When tetragonal TiRuNiAl in P4mm is calculated with LAK (remark: doubtful), the average Fermi velocity is 4.304 10⁵ m/s.

We ran rSCAN on auricupride (AuCu<sub>3</sub>) (remark: doubtful) and found that its average Fermi velocity is 9.033 10⁵ m/s.

When theta-CuGa<sub>2</sub> (+4.5% biaxial strain in the (001) plane) is calculated with DFT-PBEsol (remark: doubtful), the average Fermi velocity is 10.48 10⁵ m/s and the E<sub>strain</sub> is 24.93 meV/atom.

We ran DFT-PBEsol on hexagonal ordered Ge<sub>0.75</sub>Sn<sub>0.25</sub> in P-6m2 (remark: doubtful) and found that its average Fermi velocity is 11.48 10⁵ m/s.

We ran DFT-PBE on cubic NiCu in Pm-3m and found that its average Fermi velocity is 2.165 10⁵ m/s and its largest on-site spin moment is 0.145 Bohr magnetons.

We ran AM05 on AuAl2 in P-3m1 (remark: doubtful) and found that its average Fermi velocity is 10.04 10⁵ m/s.

We ran DFT-PBE on fcc copper (remark: doubtful) and found that its average Fermi velocity is 10.89 10⁵ m/s.

We ran DFT (r2SCAN) on trigonal HfWN<sub>2</sub> in P-3m1 (remark: doubtful) and found that its average Fermi velocity is 3.989 10⁵ m/s.

When rhombohedral ordered AlP<sub>0.5</sub>As<sub>0.5</sub> in R-3m is calculated with DFT (r2SCAN) (remark: doubtful), the average Fermi velocity is 7.579 10⁵ m/s.

We ran DFT-PBE on cubic Ag<sub>3</sub>Pt in Pm-3m (on the lattice of Ag3In) and found that its average Fermi velocity is 8.521 10⁵ m/s, its isotropically averaged Drude plasma energy is 6.237 eV and its ⟨ρλ⟩ (orientational average) is 12.30 10⁻¹⁶ Ω m².

We ran DFT-PBEsol on hcp Re in P63/mmc (+1.5% biaxial strain in the (0001) plane, other dimensions held) (remark: doubtful) and found that its average Fermi velocity is 4.750 10⁵ m/s.

We ran DFT (r2SCAN) on tetragonal ordered Al<sub>0.5</sub>Ga<sub>0.5</sub> in P4/mmm (at 8 GPa) and found that its average Fermi velocity is 16.18 10⁵ m/s.

We ran PBE+D3 on hexagonal NaSb in P6<sub>3</sub>/mmc (started as NiAs type) (remark: doubtful) and found that its average Fermi velocity is 3.472 10⁵ m/s.

When cubic Co<sub>2</sub>FeSi in Fm-3m is calculated with DFT-PBE, the average Fermi velocity is 2.859 10⁵ m/s and the largest on-site spin moment is 2.767 Bohr magnetons. In the lab, it shows an ordered moment of 2.6 μB (L2_1 full Heusler, for Fe, 300 K, XMCD at L2).

When Hg2AsF in P-6m2 is calculated with DFT-PBE (remark: doubtful), the average Fermi velocity is 6.374 10⁵ m/s.

We ran DFT-PBE on Cu3Au-type Pt<sub>3</sub>Zn (remark: doubtful) and found that its average Fermi velocity is 4.083 10⁵ m/s.